| crystal | symmetry | case | lab value | theory | remark | result |
|---|---|---|---|---|---|---|
| InAl2P3 | Imm2 | at 2 GPa | - | hybrid DFT (HSE06) | - | theoretical smallest direct gap 2.312 eV |
| TaPdCu | P-6m2 | on the lattice of TaNiCu | - | DFT (PBEsol) | - | resistivity from phonons at 300 K (in the basal plane) 14.97 μΩ cm; resistivity from phonons at 300 K (along c) 10.66 μΩ cm; electron-phonon coupling constant λ 0.484; electrons' mean free path at 300 K 6.407 nm |
| NbPt3 | Pm-3m | +0.5% biaxial strain in the (001) plane | - | CHGNet 0.3.0 (machine-learned potential) | - | energy relative to the unstrained cell 0.262 meV/atom; mean in-plane stress, positive in tension 0.487 GPa |
| CoPt₃ | C2/m | +3.6% biaxial strain in the (001) plane | - | PET-OMat-S (machine-learned potential) | without LO-TO splitting | highest zone-center phonon 190 cm⁻¹ |
| AlCoRu | Cmcm | +1.6% biaxial strain in the (001) plane, other dimensions held | - | HSE12 | - | magnetic moment 0.96 μB per atom |
| ordered Ga₀.₅Al₀.₅N | R3m | +1% uniaxial strain along [11-20] | - | HLE16 | - | theoretical band gap 3.39 eV |
| AlInO₆W | P3̄1c | - | - | DFT (PBEsol) | without LO-TO splitting | highest zone-center phonon 807 cm⁻¹ |
| La₅O₉Y | P3m1 | - | - | DFT (r2SCAN) | - | lowest optical phonon at the zone centre (negative if imaginary) 51.14 cm⁻¹; mean lattice thermal conductivity at 300 K 2.369 W/(m K); lattice thermal conductivity across the c axis at 300 K 2.460 W/(m K); lattice thermal conductivity along the c axis at 300 K 2.186 W/(m K); mean lattice thermal conductivity at 300 K with a single isotope of each element 2.369 W/(m K) |
| AgAuIn₂Zr₈ | C2/m | - | - | hybrid DFT (HSE06) | - | volume 21.8 Å³ per atom |
| ordered Mg₀.₇₅Cd₀.₂₅Te₀.₅S₀.₅ | Cmm2 | - | - | WC | doubtful: it includes the strain energy of another functional's geometry | energy of mixing from Mg3CdTe4 and Mg3CdS4 in the P-43m structure 42.16 meV/atom |
| AlPSi | P3m1 | -1.5% biaxial strain in the (0001) plane | - | hybrid DFT (HSE06) | - | theoretical band gap 1.53 eV |
| MgN₂V | R3̄m | - | - | DFT (PBEsol) | - | formation energy -1.13 eV per atom |
| HfNi₆Sn | P4/mmm | - | - | DFT (PBEsol) | - | density of states within about 0.2 eV of the Fermi level 0.343 states/eV per atom; shear modulus (Hill average) 94.30 GPa; Young's modulus (Hill average) 243.8 GPa; elastic constant C11 288.7 GPa; elastic constant C12 148.4 GPa; elastic constant C13 152.1 GPa |
| BrC₂N₂Rb | C2/m | -2.25% biaxial strain in the (001) plane | - | evGW@r2SCAN | - | theoretical smallest direct gap 9.379 eV |
| LuPt | Cmcm | - | - | SG4 | without LO-TO splitting | highest zone-center phonon 141 cm⁻¹ |
| AsIrSb | P2₁/c | - | - | optB88-vdW | doubtful: it includes the strain energy of another functional's geometry | formation energy -0.30 eV per atom |
| ordered InP₀.₇₅Sb₀.₂₅ | P3m1 | - | - | PBE0-1/3 | - | volume 27.5 Å³ per atom |
| CHgN₂ | P2₁/c | - | CHgN2 (phase not stated): formation enthalpy 276 kJ/mol (298 K) | PET-OMat-S (machine-learned potential) | doubtful: it includes the strain energy of another functional's geometry | formation energy 0.41 eV per atom |
| rock-salt BaO | - | - | bulk modulus 66.2 GPa (halite, isothermal) | DFT (LDA) | - | bulk modulus 86 GPa |
| MgNb2O6 | C2/m | - | - | r2SCAN+D3(BJ) | - | mean electronic relative permittivity 4.124; long-wavelength refractive index (mean over directions) 2.031 |
| HfSSe₃Sn | Cm | - | - | r2SCAN+SOC | doubtful | electron effective mass 0.41 electron masses |
| Ba2CaSe3 | P-3m1 | - | - | DFT (LDA) | - | volume 30.8 Å³ per atom |
| Sc3FeO | Pm-3m | - | - | LDA+SOC | - | theoretical band gap 0.00 eV |
| FeMgO₂ | P4/mmm | - | - | SOGGA | - | theoretical band gap 0.00 eV |
| alpha-cristobalite GeO2 | P41212 | -1% biaxial strain in the (100) plane | unstrained GeO2 (P42/mnm): electronic permittivity 4.4 (along c); unstrained GeO2 (amorphous): refractive index 1.571 | DFT (PBEsol) | - | lowest optical phonon at the zone centre (negative if imaginary) 70.58 cm⁻¹; mean electronic relative permittivity 3.017; long-wavelength refractive index (mean over directions) 1.737 |
| Ag₂H₃Rb | Immm | - | - | DFT (PBEsol) | - | hole mass (harmonic mean over directions) 0.324 m_e |
| Co₃CuTi₄ | Pmmm | +3% shear strain between [100] and [010] | - | DFT (r2SCAN) | doubtful | lowest optical phonon at the zone centre (negative if imaginary) 60.18 cm⁻¹ |
| ZrTe2Se | P21/m | - | - | rVV10 | - | shear modulus (Hill average) 21.49 GPa; Young's modulus (Hill average) 54.28 GPa; Poisson's ratio (Hill average) 0.263 |
| NiPt | R3̄m | - | - | optB86b-vdW | - | volume 13.3 Å³ per atom |
| Ca2In2Se5 | P-3m1 | - | - | optPBE-vdW | doubtful: the gap is so narrow that the bands may be crossed or inverted | theoretical smallest direct gap 0.064 eV |
| zinc-blende BP | F-43m | +4.5% shear strain between [110] and [001] | unstrained BP (F-43m): band gap 2.1 eV (indirect) | hybrid DFT (HSE06) | - | theoretical band gap 1.63 eV |
| 1T-Se₂Ta | - | -1.6% uniaxial strain along [11-20] | - | rev-vdW-DF2 | - | density of states within about 0.2 eV of the Fermi level 0.511 states/eV per atom; mean Fermi velocity 5.337 10⁵ m/s; energy relative to the unstrained cell 2.288 meV/atom; uniaxial stress, positive in tension -2.134 GPa |